vacancy-ordered double perovskite Rb$_{2}$WCl$_{6}$ (Fm$\bar{3}$m, cubic), (111) plane strained biaxially by -1% / DFT (PBEsol) / lattice constant a: 9.771 Å / ρ: 4.041 g/cm^3 / ⟨d$_{NN}$⟩: 2.599 Å / shortest center-to-vertex distance in the Cl coordination polyhedron: 2.359 Å / first-shell Cl bond distance (max.): 2.359 Å / strain along the (111) plane normal: 0.629 % [expt.: unstrained Rb2WCl6 (K2PtCl6 type, Fm-3m): a = 10 Å (X-ray powder diffraction)]
PdPtGeSi (Pm), on the lattice of CoPtGeSi / AM05 / electronic DOS in a window of about ±0.2 eV centered on the Fermi energy: 0.234 states/eV per atom
MgCd$_{5}$S$_{6}$ (P31m, trigonal), under uniaxial strain of +3% in the [0001] direction / DFT-LDA / calculated bandgap energy: 1.09 eV
lead(II) iodide, freestanding sheet / PET-OMAD-S (machine-learned potential) / average in-plane Young's modulus Y$_{2D}$: 10.25 N/m
Fe$_{3}$Co$_{2}$ (I4/mmm, tetragonal) / r2SCAN meta-GGA / electronic DOS in a window of about ±0.2 eV centered on the Fermi energy: 0.410 states/eV per atom / spin polarization ratio near the Fermi energy: -37.01 % / highest spin magnetic moment among all atomic sites: 2.949 Bohr magnetons
PtSnWSe6 (P3m1) / rev-vdW-DF2 / ρ: 7.836 g/cm^3 / ⟨d$_{NN}$⟩: 2.606 Å / lattice constant a: 3.675 Å / unit-cell parameter c: 17.60 Å / Se-site bond length averaged over the 3 nearest neighbours: 2.607 Å
ordered GeS$_{0.25}$Se$_{0.5}$Te$_{0.25}$ (Pm, monoclinic), +2% (001) biaxial strain, out-of-plane dimension fixed / DFT-LDA / calculated bandgap energy: 0.71 eV
HfGeN$_{2}$ (P4/mmm, tetragonal) / PET-OMAD-S (machine-learned potential) (remark: without LO-TO splitting) / ω$_{max}$(Γ): 481 1/cm
yttrium manganese carbide YMn4C4 (P42/nmc) / DFT (PBE) / ΔH$_{f}$: 0.08 eV atom⁻¹
cadmium sulphide (P6$_{3}$mc, hexagonal), fixed CdSe cell / DFT (PBEsol) / bulk modulus K: 32 GPa [expt.: unstrained CdS (greenockite, P63mc): bulk modulus = 62.7 GPa (single crystal, 298 K, adiabatic)]
W$_{6}$Ni$_{16}$Si$_{7}$ (Fm$\bar{3}$m, cubic) / DFT (PBE) / lattice constant a: 11.12 Å
Ce$_{3}$ZrO$_{8}$ (C2/m, monoclinic), at p = 10 GPa / r2SCAN meta-GGA / calculated smallest direct gap: 2.418 eV
orthorhombic zirconium ruthenium phosphide / SCAN / electronic DOS in a window of about ±0.4 eV centered on the Fermi energy: 0.503 states/eV per atom
gallium orthophosphate (I$\bar{4}$, tetragonal), under uniaxial strain of +1.2% in the [110] direction / rSCAN / conduction-band effective mass: 0.55 m₀
NbMo$_{3}$Se$_{8}$ (Pmm2, orthorhombic), (001) plane strained biaxially by -2.25% / PBE+D3(BJ) / total energy per atom referenced to zero strain: 9.282 meV atom⁻¹ / mean in-plane stress σ$_{∥}$ (positive = tensile): -3.355 GPa
CTiO4 (R-3m), at 8 GPa / DFT (PBE) / calculated bandgap energy: 1.83 eV
ordered Na$_{0.5}$Li$_{0.5}$NbO$_{3}$ (R3, rhombohedral), (0001) plane strained biaxially by -1.6% / DFT (PBE) / atomic volume: 12.1 Å³/atom
GaAlNAs (P3m1, trigonal) / DFT (PBE) / atomic volume: 16.9 Å³/atom
rhombohedral cesium germanium tribromide (R3m, rhombohedral) / DFT (PBE) / direction-averaged hole mass m$_{h}$ (harmonic mean): 0.189 m₀
Pd$_{2}$NiGe$_{2}$Si (P$\bar{4}$m2, tetragonal), (001) plane strained biaxially by -1.2% / DFT (PBE) / calculated bandgap energy: 0.00 eV
Cs2NaYCl6 (P4/mmm), P4/mmm order with 33% unlike pairs / DFT-LDA / energy relative to the Fm$\bar{3}$m ordering: 78.61 meV atom⁻¹
CoNi$_{2}$Cu$_{3}$Sn$_{2}$ (Pm, monoclinic), under uniaxial strain of -1.5% in the [100] direction / MACE-MPA-0 (machine-learned potential) / total energy per atom referenced to zero strain: 1.390 meV atom⁻¹ / uniaxial stress σ (positive in tension): -2.200 GPa
anatase hafnia (I4$_{1}$/amd, tetragonal) / DFT (PBEsol) / atomic volume: 14.0 Å³/atom [expt.: HfO2 (P21/c): volume = 11.53 Å³/atom (diffraction)]
ordered Sn$_{0.125}$Ge$_{0.875}$ (Cm, monoclinic), (001) plane strained biaxially by -1% / DFT (PBEsol) / atomic volume: 23.9 Å³/atom